According to rVV10, ordered In0.25Ga0.75S [P3m1, no. 156] has a bulk modulus B0 of 34 GPa.
At the PBEsol level, EuLi2Ag3 [Cmmm] shows a calculated energy gap of 0.0 eV.
At the PBEsol level, half-Heusler TiRuSb [F-43m] shows a D(E) averaged from about 0.2 eV below to about 0.2 eV above EF of 1.453 states/eV per atom, a ⟨vF⟩ of 2.316 10⁵ m/s, a ħω_p (directional average) of 3.741 eV and a ρ0λ averaged over transport directions of 9.490 10⁻¹⁶ Ω m².
According to PET-OMAD-S (machine-learned potential), ZrAl4MgN6 [Cm, no. 8] has a bulk modulus B0 of 170 GPa.
According to PBEsol, AgCu2Sn [P-6m2] (-0.8% biaxial strain in the (0001) plane) has a calculated energy gap of 0.0 eV.
At the PBEsol level, TaNbAsP [Imm2] (-3% uniaxial strain along [100]) (remark: doubtful: the k-mesh, or the interpolation on it, may be too coarse) shows a D(E) averaged from about 0.2 eV below to about 0.2 eV above EF of 0.168 states/eV per atom and a ⟨vF⟩ of 3.666 10⁵ m/s.
According to PBEsol, MoW3 [Fm-3m] has a volumetric mass density of 17.26 g/cm³, an average nearest-neighbor distance ⟨dNN⟩ of 2.725 angstrom, an a-axis length of 6.292 angstrom and an average Mo-site bond length (8 nearest neighbors) of 2.725 angstrom.
At the PET-OMAD-S (machine-learned potential) level, Na2TeO3 [Pma2, no. 28] (ε_[100] = -0.75%, uniaxial) shows a volume of 16 Å3/atom. When unstrained Na2TeO3 (P21/c) is measured, the volume is 14.67 Å³/atom (diffraction).
At the PBE+U level, Bi3Fe2O7 [Cc, no. 9] shows a max. atomic spin moment ms of 4.290 Bohr magnetons.
According to r2SCAN, SnGe [F-43m] (remark: doubtful) has a D(E) averaged from about 0.2 eV below to about 0.2 eV above EF of 0.013 states/eV per atom.
According to PBE, Zr2CN [R-3m, no. 166] has a volume of 13 Å3/atom.
At the PBEsol level, AlCoRuTa [P4mm, no. 99] shows a volume of 14 Å3/atom.